LAK gives In₂Te₃ (No. 44) a lattice constant a of 4.514 Å, a lattice constant b of 13.590 Å and a lattice constant c of 6.481 Å.
optB88-vdW predicts that cubic RbCaF₃ has a lattice constant a of 4.456 Å. Measurements on it find a = 4.452 Å.
PBE predicts that Rb₂In₂(Te₄O₁₀)(TeO₃)₂ (No. 2) has a lattice constant a of 5.867 Å, a lattice constant b of 7.790 Å, a lattice constant c of 11.318 Å, a cell angle α of 79.45 degrees, a cell angle β of 89.64 degrees and a cell angle γ of 71.78 degrees.
SCAN predicts that BaAl₄Se₇ (No. 7) has a lattice constant a of 7.673 Å, a lattice constant b of 6.565 Å, a lattice constant c of 14.798 Å and a cell angle β of 121.11 degrees.
RPBE predicts that Ru₂TiGe (No. 225) has a lattice constant a of 6.116 Å. In experiments on it, a = 6.034 Å (polycrystal, 300 K, powder X-ray diffraction).
LDA predicts that alpha-Ti (P63/mmc) has a lattice constant a of 2.864 Å and a lattice constant c of 4.534 Å. Measurements on it find a = 2.95, c = 4.71 Å (hcp).
LDA gives rock-salt SmTe (4f electrons treated as valence) a lattice constant a of 6.269 Å. In the lab, it shows a = 6.593 Å (NaCl type, powder, 300 K, X-ray diffraction).
vdW-DF3-opt2 gives D03 Fe₃Ga a lattice constant a of 5.706 Å. Experimentally, Fe3Ga (Fm-3m) has a = 5.812 Å.